CuMn2O5(OH) [Pmn21], pH: 12.5
functional: a Pourbaix diagram (r²SCAN+rVV10, with tabulated energies of ions and oxides)
Gibbs free energy relative to the stable Pourbaix phases at 1.23 V and pH 12.5: 0.03 eV per atom
mole fraction of constituent elements other than O and H leached or evolved as gas at 1.23 V, pH 12.5: 0.0 %
volume ratio of oxygen-containing solid products to the parent phase at pH 12.5 and 1.23 V: 0.9